* Th$_2$BCl$_2$ (space group R$\bar{3}$m, no. 166): r2SCAN+rVV10 volume per atom 25.8 Å3/atom
* NaPa3P4 (space group R-3m): DFT-r2SCAN volume per atom 23.1 Å3/atom
* Zn$_2$InNbN$_4$ (space group Pmn2$_1$, no. 31): r2SCAN+rVV10 volume per atom 13.1 Å3/atom
* Ba$_2$Ni$_2$GaP (space group Cmc2$_1$, no. 36): DFT-r2SCAN volume per atom 24.0 Å3/atom
* Lu$_2$ZnSe$_4$ (space group R$\bar{3}$m, no. 166): DFT-r2SCAN volume per atom 25.8 Å3/atom
* Pt$_{14}$ZnGe (space group R3m, no. 160): DFT-r2SCAN volume per atom 15.1 Å3/atom
* TiTaMoC$_3$ (space group Cmcm, no. 63): DFT-r2SCAN volume per atom 10.4 Å3/atom
* Sr$_3$NTe (space group Pm$\bar{3}$m, no. 221): DFT-PBEsol volume per atom 27.2 Å3/atom
* Sr$_2$ThIr$_8$PbGe$_6$Si$_2$ (space group P4mm, no. 99): DFT-r2SCAN volume per atom 18.5 Å3/atom
* Hf3Al (space group Pm-3m): DFT-r2SCAN volume per atom 20.1 Å3/atom
* KYMgSeS$_2$ (space group R3m, no. 160): DFT-r2SCAN volume per atom 26.1 Å3/atom
* orthorhombic CaGeO$_3$ perovskite: DFT-PBEsol volume per atom 10.4 Å3/atom; vs measured: volume = 10.32 Å³/atom (diffraction)
* NiGaAl (space group F-43m): DFT-r2SCAN volume per atom 14.8 Å3/atom
* Y2Ge2Te5 (space group P-3m1): r2SCAN+D4 volume per atom 31.2 Å3/atom
* pyrite-type CdS$_2$: r2SCAN+rVV10 volume per atom 21.0 Å3/atom
* MgGeAs$_2$ (space group I$\bar{4}$2d, no. 122): DFT-HSE06 volume per atom 24.7 Å3/atom